Calculated properties

HfPt3Se4Te4 (P3m1, #156); HSE06 hybrid DFT; calculated direct band gap 0.671 eV
Bi3SbTe6 (Pm, #6); PBE+D3(BJ); calculated direct band gap 0.187 eV
GaAlO3 (0001) surface (R-3, #148), d_slab = 8.8 Å; HSE06@PBE; calculated direct band gap 5.520 eV; vs experiment: GaAlO3 (alloy, R-3c): band gap = 6.45 eV (film, XPS energy-loss onset)
BiSbS3 (P2_1/m, #11), 2D form, number of layers: 2; PBE+D3(BJ); calculated direct band gap 0.696 eV
GeSi5 (11-20) surface (P3m1, #156), hydrogen-terminated film, 7.7 Å thick; DFT (PBEsol); calculated direct band gap 1.106 eV
sodium nitrite (NaNO2) (Imm2, #44), (100)-oriented surface, d_slab = 8.9 Å; PBE+D2; calculated direct band gap 2.432 eV; vs experiment: bulk NaNO2 (Imm2): optical gap = 3.22 eV (77 K, optical absorption onset)
SiGe (Pmma), (001) surface, 22.4 Å film, hydrogen-capped; SCAN; calculated direct band gap 0.914 eV
hafnia (HfO2) (P4_2/nmc, #137), (100)-oriented surface, d_slab = 7.1 Å; HSE06@PBE; calculated direct band gap 5.593 eV; vs experiment: bulk HfO2 (phase not stated): smallest direct gap = 5.9 eV